Computed values

Formula	Symmetry	Case	Theory	Atomic volume [Å^3/atom]	experiment
orthorhombic Ba4BiAs	No. 63	-	WC	39.4	-
tetragonal PtIrGeSi	No. 99	-	GGA-PBEsol	14.6	-
LiCo6P4	P-6m2	-1% biaxial strain in the (11-20) plane	PET-OMAD-S (machine-learned potential)	10.7	-
tau-boride Zr2Co21B6	-	-	GGA-PBE	10.2	volume 10.26 Å³/atom (diffraction)
trigonal MoSTe	No. 156	biaxial ε∥ = +0.5%, (0001) plane	PBE+D3(BJ)	20.6	-
rhombohedral ordered Ga0.5Al0.5Sb	No. 160	biaxial ε∥ = +1.5%, (0001) plane	PBE+D3	30.4	-
tetragonal Sc2TaVO8	No. 82	-	PET-MAD-S 1.6 (machine-learned potential)	10.7	-
Mg3ZnS4	Pm-3m	-2.25% biaxial strain in the (001) plane	r²SCAN	16.7	-
orthorhombic PbH2	No. 62	-	GGA-PBEsol	15.7	-
rhombohedral MgCd2Zn2S5	No. 160	at 6 GPa	WC	20.7	-
monoclinic Ge4S2SeTe	No. 8	-	rev-vdW-DF2	23.6	-
α-Si3N4	P31c	-	GGA-PBEsol	10.5	volume 10.49 Å³/atom (diffraction)
Fe6Co6PtNi	P4mm	+1% biaxial strain in the (100) plane	EAM (force field)	11.5	-
Sb2Te3	R-3m	-	vdW-DF-cx	32.7	volume 31.97 Å³/atom (302 K, diffraction)
orthorhombic AgLiS	No. 63	biaxial ε∥ = -1%, (010) plane	PET-OMAD-S (machine-learned potential)	17.6	-
Hg11Ga4P4Cl16	C2/m	-1% uniaxial strain along [001]	DFT-LDA	27.4	unstrained Hg11Ga4P4Cl16 (C2/m): volume 29.07 Å³/atom (293 K, diffraction)
rhombohedral Li2HCl	No. 166	-	GGA-PBE	13.3	-
monoclinic HfSSe	No. 10	biaxial ε∥ = -3%, (100) plane	DFT-LDA	20.9	-
trigonal Ca3SiSe	No. 156	-	BLYP	31.0	-
orthorhombic LiMg2O4	No. 74	-	r²SCAN	9.7	-
monoclinic SnSi2O6	No. 5	-	r²SCAN	14.0	-
orthorhombic GeSnSSe	No. 38	at 6 GPa	GGA-PBEsol	20.1	-
tetragonal Zr2CN	No. 123	biaxial ε∥ = -1.5%, (100) plane	GGA-PBEsol	12.0	-
orthorhombic LiAlHf2O6	No. 25	-	GGA-PBE	12.9	-